Computed values

fluorite-type AuIn2; PBEsol; average volume per atom: 23.4 Å3/atom [observed: volume 22.91 Å³/atom (diffraction)]